Simulation summary

Formula  Space group  Case  Functional  Remark  Result  experiment
BaPb3S2Se2  R-3m  -  PET-OMAD-S (machine-learned potential)  -  compression modulus 48 GPa  -
BP  P-6m2  -  BLYP  doubtful: it includes the strain energy of another functional's geometry  relative energy vs. the sphalerite-type polymorph 1498 meV atom⁻¹  -
wurtzite MgO  P63mc  +3% biaxial strain parallel to (11-20)  hybrid DFT (HSE06)  -  computed Eg^dir 5.000 eV  unstrained MgO (Fm-3m): band gap = 7.8 eV (direct)
TiWCu2  Pmm2  keeping the TiTaCu2 lattice  DFT (PBE)  -  DOS within ~0.2 eV of EF 0.849 states/eV per atom; average Fermi velocity 3.553 10⁵ m/s  -
PX-phase PbTiO3  -  -  SevenNet-0 (machine-learned potential)  -  volume per atom 15.4 Å³/atom  volume = 14.65 Å³/atom (293 K, diffraction)
rock-salt NbC  -  +2.25% biaxial strain parallel to (001)  LAK  -  lowest Γ-point phonon frequency excluding acoustic modes (imaginary reported as negative) 428.5 cm^-1  -
NiSi  Pmmn  -0.75% biaxial strain parallel to (001)  DFT (PBE)  -  lowest Γ-point phonon frequency excluding acoustic modes (imaginary reported as negative) 177.1 cm^-1  -
NaAgCl2  P3m1  -  DFT-LDA  -  computed E_gap 1.68 eV  -
YMoSe3  P3m1  +0.75% uniaxial strain along [11-20]  DFT-LDA  -  DOS within ~0.2 eV of EF 0.885 states/eV per atom; largest local magnetic moment (spin contribution) 0.000 Bohr magnetons  -
CrAl5  P6322  +1.5% biaxial strain parallel to (0001)  SCAN  -  DOS within ~0.4 eV of EF 0.314 states/eV per atom  -
MnGa4  Im-3m  -  DFT (r2SCAN)  -  largest local magnetic moment (spin contribution) 1.906 Bohr magnetons  ordered moment = 0.8 μB (cubic PtHg4 type, for Mn, 1.5 K, neutron powder diffraction)
Nb2Se5  I4/mmm  -  DFT-LDA  -  crystal density 3.606 g/cm3; average nearest-neighbor distance ⟨dNN⟩ 2.414 Å; lattice parameter along the a axis 6.711 Å; c lattice constant 11.88 Å; average distance from the Se site to its 2 nearest neighbors 2.432 Å  -
ScB2As3  P-6m2  keeping the AlB2As3 lattice  optB88-vdW  -  DOS within ~0.4 eV of EF 0.492 states/eV per atom  -
CoPtGeSi  Pm  -  BLYP  -  N(EF) 0.204 states/eV per atom  -
Ga2Al3P3As2  R3m  +1.5% biaxial strain parallel to (0001)  DFT (PBE)  -  out-of-plane strain normal to (0001) -0.674 %  -
MoCoIr  Imma  -  DFT (PBEsol)  -  crystal density 14.31 g/cm3; average nearest-neighbor distance ⟨dNN⟩ 2.514 Å; lattice parameter along the a axis 4.660 Å; b-axis length 5.084 Å; c lattice constant 6.798 Å; average distance from the Mo site to its 16 nearest neighbors 2.876 Å  -
AgInFe2Te4  I-42m  +1.5% biaxial strain parallel to (001)  DFT (PBEsol)  -  computed E_gap 0.00 eV  -
NdMn2Si2  I4/mmm  -  DFT (r2SCAN)  -  computed E_gap 0.00 eV  -
C15 ZrV2  Fd-3m  +1% biaxial strain parallel to (110)  revPBE  -  DOS within ~0.2 eV of EF 1.879 states/eV per atom  -
Pt4Ni4GeSi7  Pm  -  DFT (PBEsol)  -  volume per atom 13.6 Å³/atom  -
ZrSiC2  P63mc  -  DFT (PBE)  -  conduction-band effective mass 0.23 mₑ  -
HfNbO4  P21/c  -  DFT-LDA  doubtful: it includes the strain energy of another functional's geometry  formation energy per atom -3.39 eV per atom  -
Ca3Zn4As4  Immm  at p = 2.5 GPa  DFT (PBEsol)  -  volume per atom 19.2 Å³/atom  -
Cd4HgSe5  I-4m2  +1% biaxial strain parallel to (100)  DFT-LDA  -  volume per atom 28.2 Å³/atom  -